r2SCAN+rVV10 gives NiCr2SnO6 in R3 a volume of 10.3 Å³ per atom.
SCAN gives tetragonal MgTl2SiSe4 in I-42m a volume of 26.7 Å³ per atom.
PBEsol predicts that monoclinic CaV2O6 in C2/m (ε_biax = -3% in the (001) plane) (remark: doubtful: two programs disagree under PBEsol) has a volume of 14.3 Å³ per atom.
PBEsol gives NaAlHf2O6 in R3 a volume of 11.5 Å³ per atom.
PET-OMAD-S+D3(BJ) (machine-learned potential) gives rhombohedral NaInO2 in R3m a volume of 12.4 Å³ per atom.
LDA predicts that rutile GeO2 in P42/mnm (uniaxial [001] strain of +1.6%) has a volume of 9.4 Å³ per atom. As measured, unstrained GeO2 (P42/mnm) has a volume of 9.20 Å³/atom (diffraction).
rSCAN predicts that trigonal Hf2TiSiC4 in P3m1 has a volume of 13.8 Å³ per atom.
N12-SX predicts that B2 CoGa in Pm-3m has a volume of 11.5 Å³ per atom. Measurements on it find a volume of 11.92 Å³/atom (diffraction).
LDA predicts that tetragonal MgGeP2 in I-42d has a volume of 21.5 Å³ per atom.
PBEsol predicts that MoW7 in P4/mmm has a volume of 15.6 Å³ per atom.
TPSSh predicts that tetragonal Au2ZnSiTe4 in I-4 has a volume of 29.3 Å³ per atom.
r2SCAN+D3(BJ) predicts that orthorhombic TiZrGe in Ima2 has a volume of 17.9 Å³ per atom.
vdW-DF3-opt2 gives orthorhombic SiC in I212121 (ε_biax = -0.5% in the (001) plane) a volume of 11.0 Å³ per atom. In the lab, unstrained SiC (24-layer polytype, R3m) shows a volume of 10.37 Å³/atom (diffraction).
PBEsol gives orthorhombic CaAg4P2 in Cmmm (under an applied pressure of 2.5 GPa) a volume of 17.3 Å³ per atom.
HSE12s gives tetragonal Ir2InGa in P4/mmm a volume of 15.1 Å³ per atom.
MACE-MPA-0 (machine-learned potential) predicts that Pb2ZnSnTe4 in R-3m has a volume of 31.6 Å³ per atom.